Calculations on CaSrRa2Br8 (C2/m, No. 12) with PET-MAD-S 1.6 (machine-learned potential) yield a mean atomic volume of 36.5 Å^3/atom.
With PET-OMat-S (machine-learned potential), we obtain for CaCs2H4 (I4/mmm, No. 139) a mean atomic volume of 23.7 Å^3/atom.
Calculations on TeO2 (C2) with PBEsol (remark: doubtful: it relaxed to a cell whose proportions differ from the given one's by over 8%) yield a mean atomic volume of 15.1 Å^3/atom. In the lab, TeO2 (P41212) shows a volume of 14.70 Å³/atom (diffraction).
With vdW-DF3-opt2, we obtain for W3NbS2Se6 (P3m1, No. 156) a mean atomic volume of 20.2 Å^3/atom.
Calculations on Zn3BeTe4 (P-43m, No. 215) with r2SCAN yield a mean atomic volume of 27.0 Å^3/atom.
Calculations on Zr2CAs (P63/mmc) with LAK yield a mean atomic volume of 16.9 Å^3/atom.
Calculations on Mo4C2SiGe (P-6m2, No. 187) with TM yield a mean atomic volume of 12.9 Å^3/atom.
With r2SCAN-L, we obtain for Al2Ga2N3P (P3m1, No. 156) (at 5 GPa) a mean atomic volume of 12.5 Å^3/atom.